{"formula": "PbRe2O6", "sg": "R-3m", "case": "+2.4% uniaxial strain along [0001]", "xc": "PET-MAD-S 1.6 (machine-learned potential)", "energy difference ΔE with respect to the unstrained lattice [meV atom⁻¹]": 8.522, "applied uniaxial stress (σ > 0 for tension) [GPa]": 8.874}
{"formula": "Zr4InAlC2", "sg": "P-6m2", "xc": "PBE", "formation energy [eV atom⁻¹]": -0.74}
{"formula": "In3P2As", "sg": "#25", "case": "-1% biaxial strain in the (001) plane", "xc": "PBEsol", "remark": "doubtful: the gap is so narrow that the bands may be inverted", "harmonic average of the effective mass of holes over crystal directions [m₀]": 0.053}
{"formula": "GeSi3O8", "sg": "#12", "case": "+1.6% biaxial strain in the (001) plane", "xc": "rigid-ion Morse (force field)", "energy difference ΔE with respect to the unstrained lattice [meV atom⁻¹]": 7.947, "direction-averaged in-plane stress σip (positive for tension) [GPa]": 9.069}
{"formula": "sellaite (MgF2)", "case": "-1.2% biaxial strain in the (001) plane", "xc": "HSE06", "computed smallest direct gap [eV]": 9.431, "experimental value": "unstrained MgF2 (P42/mnm): band gap 12.4 eV (reflectance)"}
{"formula": "MgPbO2", "sg": "P4/nmm", "xc": "PBE", "harmonic average of the effective mass of holes over crystal directions [m₀]": 0.807, "GH [GPa]": 24.59, "polycrystalline Young's modulus (Hill) [GPa]": 60.60, "Poisson's ratio (Hill)": 0.232}
{"formula": "Na6CdI8", "sg": "#225", "xc": "PBEsol", "lowest zone-center optical phonon frequency (negative if imaginary) [cm^-1]": 37.21, "average ε∞": 3.653, "long-wavelength refractive index n∞ averaged over polarisation directions": 1.911, "birefringence (ne − no)": 0.000}
{"formula": "Mo3Se5S", "case": "nanosheet", "xc": "HSE03", "remark": "doubtful", "ionisation energy [eV]": 5.82}
{"formula": "Mn2NiCuSb2", "sg": "R3m", "case": "-1.6% uniaxial strain along [0001]", "xc": "PET-OMat-S (machine-learned potential)", "volume [Å^3/atom]": 18.0}
{"formula": "SnGeO4", "sg": "#109", "case": "+1.5% biaxial strain in the (001) plane", "xc": "PBEsol", "strain perpendicular to the (001) plane [%]": -0.892}
{"formula": "MnFe3Pt2Ni2", "sg": "#47", "xc": "PBEsol", "volume [Å^3/atom]": 12.4}
{"formula": "MgSiN2", "sg": "P-6m2", "xc": "r2SCAN+rVV10", "total DOS at the Fermi energy [states/eV per atom]": 0.610, "average vF [10⁵ m/s]": 1.667}
{"formula": "Ga2AlN3", "sg": "P3m1", "case": "-0.75% biaxial strain in the (0001) plane", "xc": "SevenNet-l3i5+D3(BJ) (machine-learned potential)", "volume [Å^3/atom]": 11.0}
{"formula": "Dy2Co17B3", "sg": "#166", "xc": "PBE", "volume [Å^3/atom]": 11.9}
{"formula": "NaMg", "sg": "#59", "xc": "PBEsol", "volume [Å^3/atom]": 27.1}
{"formula": "Co3GaN", "sg": "#221", "case": "on the lattice of Cr3GaN", "xc": "WC", "DOS near EF (about ±0.2 eV) [states/eV per atom]": 0.608, "spin polarization near EF [%]": -28.30, "maximum spin magnetic moment on a single atom [Bohr magnetons]": 0.905}
{"formula": "KLaCd2O4", "sg": "#123", "case": "+1% uniaxial strain along [100]", "xc": "SevenNet-0 (machine-learned potential)", "volume [Å^3/atom]": 16.9}
{"formula": "Ti2Ta2Ru5Al", "sg": "Amm2", "case": "+2% uniaxial strain along [001], other dimensions held", "xc": "r2SCAN", "remark": "doubtful", "DOS near EF (about ±0.2 eV) [states/eV per atom]": 0.314}
{"formula": "WMoSe2Te2", "sg": "#187", "xc": "PBEsol+D3(BJ)", "computed smallest direct gap [eV]": 0.562}
{"formula": "SbCrO3", "sg": "#99", "case": "at 6 GPa", "xc": "r2SCAN", "net magnetic moment μ [μB per atom]": 0.60}
{"formula": "Li2TiWO6", "sg": "R3", "xc": "MACE-MPA-0 (machine-learned potential)", "C44 [GPa]": 53.29, "Poisson's ratio (Hill)": 0.252, "longitudinal wave velocity of the polycrystalline aggregate [km s⁻¹]": 5.867, "speed of sound (shear waves, polycrystal) [km s⁻¹]": 3.380, "Debye temperature from elastic constants [K]": 509.6}
{"formula": "ScRuFe2O6", "sg": "R3", "xc": "PBE", "DOS near EF (about ±0.2 eV) [states/eV per atom]": 0.428, "spin polarization near EF [%]": -77.69, "maximum spin magnetic moment on a single atom [Bohr magnetons]": 3.609}
{"formula": "InGa3Te4", "sg": "P3m1", "xc": "PBE+D3(BJ)", "volume [Å^3/atom]": 31.1}
{"formula": "empressite (AgTe)", "xc": "SCAN", "computed bandgap energy [eV]": 0.41, "experimental value": "band gap 0.73 eV (orthorhombic)"}
{"formula": "Ca2FeSbO6", "sg": "#11", "xc": "PBE+U", "formation energy [eV atom⁻¹]": -2.54}
{"formula": "tetragonal HfO2", "case": "+4.5% shear strain between [001] and [100]", "xc": "HSE06@PBE", "computed smallest direct gap [eV]": 6.649, "experimental value": "unstrained HfO2 (phase not stated): smallest direct gap 5.9 eV"}
{"formula": "Cd5S2Se3", "sg": "#12", "xc": "PBEsol", "DOS near EF (about ±0.2 eV) [states/eV per atom]": 0.132}
{"formula": "PtPd3SiGe3", "sg": "#6", "xc": "SCAN", "computed bandgap energy [eV]": 0.00}
{"formula": "Hg2PBr", "sg": "#156", "xc": "PET-OMAD-S (machine-learned potential)", "volume [Å^3/atom]": 25.2}
{"formula": "Zn2SeS", "sg": "P3m1", "case": "P3m1 order with 12% unlike pairs", "xc": "Stillinger-Weber (force field)", "volume [Å^3/atom]": 21.3}
{"formula": "HgSb3", "sg": "#139", "xc": "PBE", "average vF [10⁵ m/s]": 9.975}
{"formula": "ZrTi2", "sg": "P6/mmm", "case": "+1.5% biaxial strain in the (0001) plane", "xc": "PBEsol", "strain perpendicular to the (0001) plane [%]": -0.932}